Simulation summary

PBEsol predicts that SiC (space group #40) has a density of electronic states g(E) within roughly 0.4 eV on either side of the Fermi level of 0.185 states/eV per atom. HSE06 predicts that MnFe2S4 (space group #12) has a density of electronic states g(E) within roughly 0.4 eV on either side of the Fermi level of 0.175 states/eV per atom and a spin polarization near the Fermi level of 46.87 %. PBEsol predicts that Lu2HfC2 (space group #71) has a density of electronic states g(E) within roughly 0.4 eV on either side of the Fermi level of 0.438 states/eV per atom and a maximum phonon frequency at Γ (simulation cell) of 606.4 cm^-1. WC gives PbNbP2O8 (space group #12) (remark: doubtful: a missing or small moment may come from starting with too little spin, or none) a density of electronic states g(E) within roughly 0.4 eV on either side of the Fermi level of 0.453 states/eV per atom. rVV10 predicts that PtGeSe2Te2 (space group #2) has a density of electronic states g(E) within roughly 0.4 eV on either side of the Fermi level of 0.427 states/eV per atom, an isotropic shear modulus μ (Hill approximation) of 20.40 GPa, an isotropic Young's modulus in the Voigt–Reuss–Hill (VRH) scheme of 53.90 GPa, a maximum phonon frequency at Γ (simulation cell) of 180.5 cm^-1, a Poisson's ratio ν_H in the Hill approximation of 0.321 and a polycrystalline longitudinal sound velocity of 3.207 km s⁻¹. r2SCAN predicts that SrCu2Ag3 (space group #160) has a density of electronic states g(E) within roughly 0.4 eV on either side of the Fermi level of 0.402 states/eV per atom and a maximum phonon frequency at Γ (simulation cell) of 229.2 cm^-1. PBEsol predicts that ordered Mg0.75Cd0.25Ge2 (space group #166) has a density of electronic states g(E) within roughly 0.4 eV on either side of the Fermi level of 0.267 states/eV per atom. HSE06 predicts that TaRhNiMn (space group #119) (remark: doubtful: it relaxed to a cell whose proportions differ from the given one's by over 8%) has a density of electronic states g(E) within roughly 0.4 eV on either side of the Fermi level of 0.339 states/eV per atom and a max. atomic spin moment m_s of 4.256 μ_B. HISS+SOC predicts that Cu2SiTe2S (space group #8) has a density of electronic states g(E) within roughly 0.4 eV on either side of the Fermi level of 0.131 states/eV per atom. SCAN gives ordered Ba4GeAs0.5P0.5 (space group #139) a density of electronic states g(E) within roughly 0.4 eV on either side of the Fermi level of 0.523 states/eV per atom. GAM gives ordered MgHf0.5Ti0.5Ag4 (space group #71) a density of electronic states g(E) within roughly 0.4 eV on either side of the Fermi level of 0.550 states/eV per atom. PBEsol+SOC predicts that TiAg2Au (space group Fmmm) has a density of electronic states g(E) within roughly 0.4 eV on either side of the Fermi level of 1.071 states/eV per atom, a max. atomic spin moment m_s of 0.561 μ_B and a highest atom-resolved orbital moment m_L in absolute value of 0.033 μ_B. HSE06+D3(BJ) predicts that ordered WTiS3.5Se0.5 (space group #156) has a density of electronic states g(E) within roughly 0.4 eV on either side of the Fermi level of 0.156 states/eV per atom. r2SCAN gives WRuNi2 (space group #65) a density of electronic states g(E) within roughly 0.4 eV on either side of the Fermi level of 0.712 states/eV per atom. PBEsol predicts that TiGe (space group #63) has a density of electronic states g(E) within roughly 0.4 eV on either side of the Fermi level of 0.527 states/eV per atom. In experiments on MnRu2Sb (Fm-3m), the ordered moment is 4.4 μB (for Mn, neutron diffraction). PBEsol predicts that MnRu2Sb (space group #166) has a density of electronic states g(E) within roughly 0.4 eV on either side of the Fermi level of 0.565 states/eV per atom, a maximum phonon frequency at Γ (simulation cell) of 231.8 cm^-1 and a max. atomic spin moment m_s of 3.554 μ_B. HSE06 gives Pt3Ga (space group #166) a density of electronic states g(E) within roughly 0.4 eV on either side of the Fermi level of 0.472 states/eV per atom and a maximum phonon frequency at Γ (simulation cell) of 207.4 cm^-1. WC predicts that HgSb2 (space group #164) has a density of electronic states g(E) within roughly 0.4 eV on either side of the Fermi level of 0.331 states/eV per atom. r2SCAN predicts that half-Heusler DyPtBi has a density of electronic states g(E) within roughly 0.4 eV on either side of the Fermi level of 1.488 states/eV per atom, a spin polarization near the Fermi level of -89.21 % and a max. atomic spin moment m_s of 4.732 μ_B. r2SCAN+rVV10 predicts that Ta2VRu3Co3Pt3 (space group #2) has a density of electronic states g(E) within roughly 0.4 eV on either side of the Fermi level of 0.666 states/eV per atom and a ΔH_mix relative to VRuCoPt (Pmmm) and TaRuCoPt (Pmmm) of 11.44 meV atom⁻¹. MS2 gives Ga4Bi3Sb (space group #215) a density of electronic states g(E) within roughly 0.4 eV on either side of the Fermi level of 0.093 states/eV per atom. optB88-vdW gives Mg3Hf3NiPd5 (space group #35) (at 16 GPa) a density of electronic states g(E) within roughly 0.4 eV on either side of the Fermi level of 0.642 states/eV per atom. PBEsol+SOC predicts that Co6In2CN (space group #225) has a density of electronic states g(E) within roughly 0.4 eV on either side of the Fermi level of 0.900 states/eV per atom, a max. atomic spin moment m_s of 0.777 μ_B and a highest atom-resolved orbital moment m_L in absolute value of 0.041 μ_B. PBEsol gives Ag3Pd5Ni2 (space group #6) a density of electronic states g(E) within roughly 0.4 eV on either side of the Fermi level of 1.119 states/eV per atom, a spin polarization near the Fermi level of -33.71 %, a maximum phonon frequency at Γ (simulation cell) of 249.8 cm^-1, a max. atomic spin moment m_s of 0.724 μ_B and a ΔH_mix relative to Pd4Ni (R-3m) and Ag4Ni (R-3m) of -0.687 meV atom⁻¹.